1. Cd3Cr9TeS15 (space group Pm): r²SCAN calculated band gap 0.3 eV
2. magnesium scandium sulfide (space group Cm, #8): r²SCAN calculated band gap 1.0 eV [expt.: MgSc2S4 (Fd-3m): band gap 3.0 eV (powder, 300 K, optical)]
3. NaClF2 (space group R-3m, #166): HSE calculated band gap 4.2 eV
4. In2Mg5Ba4P8 (space group Fddd, #70): HSEsol calculated band gap 1.2 eV
5. BiAsS3 (space group P21/c): r²SCAN+rVV10 calculated band gap 1.6 eV
6. TiCoLa2S5 (space group P21/c, #14): r²SCAN+rVV10 calculated band gap 0.6 eV
7. Ag2LiF6 (space group P3, #143): HSE calculated band gap 2.0 eV
8. IrNiCl5 (space group C2/m, #12): r²SCAN+U+rVV10 calculated band gap 2.1 eV